First-principles data

Cd-Pt-Sn compound CdPtSn (F-43m, No. 216) | r²SCAN | total EPC strength λ: 0.387 | electron mean free path at 300 K: 13.41 nm
Mo-Cu-Al compound MoCu2Al (Cmmm, No. 65) | rev-vdW-DF2 | calculated band gap Eg: 0.00 eV
kesterite Cu2CdGeS4 | PBEsol | ΔHf: -0.44 eV atom⁻¹
barium oxide BaO4 (C2/c, No. 15) | vdW-DF2 | mean atomic volume: 15.2 Å³ per atom
YB2C2 (I4/mcm) | OFR2 | ΔHf: -0.52 eV atom⁻¹
zinc gallium sulfide ZnGa2S4 (P-42m, No. 111) | r²SCAN | mean atomic volume: 20.7 Å³ per atom
Na3SbTe3 (R3m, No. 160) | PBEsol | ΔHf: -0.56 eV atom⁻¹
Cu-Ni-Sn compound CuNiSn4 (R-3m, No. 166) | PBEsol (remark: without LO-TO splitting) | maximum zone-center phonon frequency (no LO-TO splitting): 161 cm-1
Mg-La-Pd-Ga compound MgLaPd2Ga (I-4m2, No. 119) | LDA | DOS near EF (about ±0.2 eV): 0.555 states/eV per atom
Al3BN2P2 (P-4m2, No. 115), (001) biaxial strain, ε∥ = +2.4%, ε⊥ = 0 | optB88-vdW (remark: without LO-TO splitting) | maximum zone-center phonon frequency (no LO-TO splitting): 671 cm-1
titanium gold nitride Ti3AuN2 (P6_3/mmc, No. 194) | LDA | DOS near EF (about ±0.4 eV): 0.600 states/eV per atom
Sr-Au-In compound SrAu2In (R-3m, No. 166) | PBEsol | mean atomic volume: 24.5 Å³ per atom
cesium rubidium gold chloride CsRbAuCl (F-43m, No. 216) | r²SCAN | electron effective mass: 0.49 m₀
ZrPd2Sn (P63/mmc) | optB86b-vdW | DOS near EF (about ±0.2 eV): 0.644 states/eV per atom
InTeI (P-1, No. 2) | HSE06+D3(BJ) | mean atomic volume: 36.5 Å³ per atom; vs experiment: InTeI (P21/c): volume = 38.96 Å³/atom (diffraction)
Zr-Ti-Au compound Zr2TiAu (P4/mmm, No. 123), ε_biax = +0.8% in the (100) plane | EAM (force field) | strain energy per atom: 1.251 meV atom⁻¹ | mean in-plane stress (negative in compression): 1.200 GPa
potassium gallium silicide KGaSi (P-6m2, No. 187) | r²SCAN0 | calculated band gap Eg: 1.13 eV
Pb4SiGe3 (Pmm2, No. 25) | rSCAN (remark: doubtful: it includes the strain energy of another functional's geometry) | ΔHf: 0.24 eV atom⁻¹
In-Al-Bi compound In3AlBi4 (P-4m2, No. 115) | PBEsol (remark: without LO-TO splitting) | maximum zone-center phonon frequency (no LO-TO splitting): 269 cm-1
W-Cu-Al compound W2CuAl (Pmmm, No. 47) | BEEF-vdW | mean atomic volume: 14.9 Å³ per atom
hafnium germanide HfGe (P6_3/mmc, No. 194), starting from the wurtzite structure | MS2 | mean atomic volume: 24.0 Å³ per atom
BaMgAg2V2O8 (P-3, No. 147) | HSE06 (remark: without LO-TO splitting) | maximum zone-center phonon frequency (no LO-TO splitting): 911 cm-1
gallium carbide Ga4C3 (R-3m, No. 166), ε_biax = +1.6% in the (0001) plane | r²SCAN | strain energy per atom: 7.853 meV atom⁻¹ | mean in-plane stress (negative in compression): 6.179 GPa
cadmium copper vanadium oxide CdCuVO4 (Cm, No. 8) | PET-OMat-S (machine-learned potential) | lowest zone-centre optic mode frequency (negative when imaginary): 73.31 cm-1